Task: estimate the PBEsol result for tetragonal perovskite TiBaO$_3$ (+1% strain applied along the [001] axis).
Answer: volume 13 Å³ per atom
In the lab, unstrained TiBaO3 (P4mm) shows a volume of 12.86 Å³/atom (diffraction).

Task: estimate the LDA result for wurtzite InSb ((11-20) in-plane biaxial strain of +2%).
Answer: volume 35 Å³ per atom
Experiment gives unstrained InSb (F-43m) a volume of 33.98 Å³/atom (diffraction).